According to r²SCAN+rVV10, C4H16Cl4FeN2 (P2_1/c) (under 1.5 GPa) has a largest local magnetic moment (spin contribution) of 3.467 μB.
According to HSE, SrFeBi2O6 (R3) (spins up-up-down) has a largest local magnetic moment (spin contribution) of 4.178 μB.
At the SOGGA level, NiPtCo2 (Amm2) (-4.5% biaxial strain in (100), no Poisson relaxation) shows a largest local magnetic moment (spin contribution) of 1.683 μB.
According to EV93, Sr3NiN2O (P4/mmm) (-0.75% biaxial strain in the (001) plane) has a largest local magnetic moment (spin contribution) of 1.014 μB.
According to r²SCAN, GdSBr (P4/nmm) has a largest local magnetic moment (spin contribution) of 6.766 μB.
At the MGGAC level, SnCrRbSe4 (P1) (67% unlike-species pairs, P1 ordering) shows a largest local magnetic moment (spin contribution) of 3.121 μB.
At the HSE level, spinel nickel orthogermanate (+3% axial strain in the [110] direction) shows a largest local magnetic moment (spin contribution) of 1.715 μB, a ΔE vs. the undeformed cell of 6.600 meV atom⁻¹ and a uniaxial tensile stress (negative in compression) of 7.125 GPa. When unstrained Ni2GeO4 (cubic, Fd-3m) is measured, the ordered moment is 2.2 μB (for Ni, 4.2 K).
According to GGA-PBEsol, CrCdKBr6 (P312) ((0001) in-plane biaxial strain of -0.5%) has a largest local magnetic moment (spin contribution) of 2.876 μB, a ΔE vs. the undeformed cell of 0.197 meV atom⁻¹ and a half-trace of the in-plane stress tensor (compression negative) of -0.182 GPa.
According to HSE, CaMnSb2 (P4/nmm) (-1.5% biaxial strain in the (001) plane) has a largest local magnetic moment (spin contribution) of 4.269 μB.
At the HSE level, MnHgTe2 (P3m1) (remark: not the ground state) shows a largest local magnetic moment (spin contribution) of 4.492 μB.
At the r²SCAN level, GeCu2O4 (C2/c) (-1.5% biaxial strain in (110), no Poisson relaxation) shows a largest local magnetic moment (spin contribution) of 0.668 μB, a ΔE vs. the undeformed cell of 4.715 meV atom⁻¹ and a half-trace of the in-plane stress tensor (compression negative) of -4.172 GPa. In experiments on unstrained GeCu2O4 (I41/amd), the ordered moment is 0.89 μB (for Cu, 2 K, neutron powder diffraction).
At the HSE level, MnTi4Se8 (R-3m) shows a largest local magnetic moment (spin contribution) of 4.387 μB.
According to HSE06+D3(BJ), orthorhombic copper metagermanate (Pmma) has a largest local magnetic moment (spin contribution) of 0.752 μB.
According to LDA, Cu3BaO4 (Cmmm) ([001] axis strained by +2.25%, remaining dimensions unchanged) (remark: doubtful) has a largest local magnetic moment (spin contribution) of 0.000 μB.
At the GGA-PBEsol level, Al2Ir3Mn (P-3m1) (↑↑↓↓ spin order) shows a largest local magnetic moment (spin contribution) of 3.458 μB and a density of states within about 0.4 eV of the Fermi energy of 0.401 states/eV per atom.
At the GGA-PBE level, CoTaGe (Pnma) shows a largest local magnetic moment (spin contribution) of 0.000 μB.